Computed values

Formula & Symmetry & System & expt. & Theory & Remark & Result \\
\hline
VRh & Pm-3m & - & VRh (P4/mmm): volume = 13.58 Å³/atom (diffraction) & PBEsol & - & volume 13.6 Å^3/atom \\
GaAl2As2Sb & Cm & - & - & r2SCAN & - & volume 24.9 Å^3/atom \\
ScPS & P4/nmm & - & - & HSE06 & - & volume 16.4 Å^3/atom \\
Ba4N2HI & R-3m & - & - & HLE16 & - & calculated band gap 2.14 eV \\
In4BSb5 & R3m & - & - & PET-OMat-S (machine-learned potential) & - & isotropic shear modulus μ (Hill approximation) 17.09 GPa; polycrystalline Young's modulus (Hill) 45.13 GPa; C11 61.34 GPa; C12 33.07 GPa; C13 26.25 GPa; C33 85.54 GPa \\
MgTiCu4 & F-43m & - & - & optPBE-vdW & - & ν_VRH 0.299; longitudinal sound velocity vl (polycrystalline) 5.315 km s⁻¹; isotropic aggregate VS 2.847 km s⁻¹; elastic Debye temperature θD 391.6 K \\
CdInAlTe4 & I-4 & with the lattice vectors of ZnInAlTe4 & - & HSE06 & - & calculated band gap 1.93 eV \\
Ta2Mo & Fmmm & - & - & optB86b-vdW & - & mean density of states in a window of roughly ±0.2 eV centred on EF 0.908 states/eV per atom; Fermi velocity averaged over the Fermi surface 5.810 10⁵ m/s \\
Cd2ScGe & P4/mmm & - & - & MS0 & doubtful & Fermi velocity averaged over the Fermi surface 7.605 10⁵ m/s \\
CsI2 & C2/m & - & - & LDA & - & volume 47.4 Å^3/atom \\
BaCd2S3 & Immm & - & - & HSEsol & doubtful & reciprocal of the direction-averaged inverse hole effective mass 0.533 m0 \\
Zr2N & P42/mnm & - & - & LDA & - & volume 15.4 Å^3/atom \\
ordered InAs0.2Sb0.8 & Imm2 & - & - & PET-OMAD-S+D3(BJ) (machine-learned potential) & - & isotropic shear modulus μ (Hill approximation) 21.18 GPa; polycrystalline Young's modulus (Hill) 55.50 GPa; ν_VRH 0.310; estimated Vickers hardness (empirical correlation) 3.199 GPa; longitudinal sound velocity vl (polycrystalline) 3.616 km s⁻¹; isotropic aggregate VS 1.897 km s⁻¹ \\
MgSc2SnO6 & R3 & - & - & HISS & - & calculated smallest direct gap 6.564 eV \\
YNbN2 & P63/mmc & - & - & mBEEF & - & calculated smallest direct gap 0.481 eV \\
ordered Sc0.5Ga0.25Al0.25N & P3m1 & - & - & SevenNet-l3i5 (machine-learned potential) & - & volume 12.9 Å^3/atom \\